Computed values

formula, space group, case, functional, remark, result, experimental value
Gd2RuAgO6, #14, -, PBE+U, -, mean atomic volume 13 A^3/atom, -
antiperovskite Ca3SnO, -, biaxially strained by -1.5% in the (001) plane, optB86b-vdW, without LO-TO splitting, highest phonon wavenumber at q = 0 (without LO–TO splitting) 337 1/cm, -
LaMn3F15, #160, -, PBE+U, -, a-axis length 12.77 Å; c-axis length 5.747 Å, -
SrPdF4, #140, -, PBE, -, electron effective mass 1.86 m_0, -
germanium(II) fluoride, #225, -, PBEsol, -, mean atomic volume 13 A^3/atom, GeF2 (P212121): volume = 16.73 Å³/atom (diffraction)
ordered Sn0.5Si0.5O2, #65, "(001) plane strained biaxially by +2%, remaining dimensions unchanged", HSE06@PBE, -, calculated direct band gap 3.535 eV, -
Y2O2Se, P-3m1, +2% uniaxial strain along [0001], PBE, -, hole effective mass (harmonic mean over directions) 0.620 m_0; elastic strain energy 3.193 meV/atom; tension-positive uniaxial stress 3.006 GPa, -
LiYCu4, F-43m, -0.75% uniaxial strain along [110], MACE-MPA-0 (machine-learned potential), -, elastic strain energy 0.235 meV/atom; tension-positive uniaxial stress -0.656 GPa, -
Sr2RuNbO6, #123, -2% uniaxial deformation along [110], PBE, -, N(E) within ~0.2 eV of EF 0.243 states/eV per atom; maximum site-projected spin moment 0.872 μ_B; elastic strain energy 3.436 meV/atom; tension-positive uniaxial stress -4.064 GPa, -
TiVN2, #166, -, TPSS, -, calculated energy band gap 0.0 eV, -
cubic perovskite BZO, -, -, PBE, -, ν (Hill average) 0.243; longitudinal acoustic velocity (polycrystalline average) 6.726 km s⁻¹; polycrystalline transverse sound velocity 3.917 km s⁻¹; Debye temperature (elastic) 522.3 K, "Poisson's ratio = 0.31, Debye temperature = 544 K (from elastic constants, ultrasonic pulse echo)"
lanthanum copper oxysulfide, #129, -3% uniaxial deformation along [110], WC, -, elastic strain energy 6.233 meV/atom; tension-positive uniaxial stress -4.085 GPa, -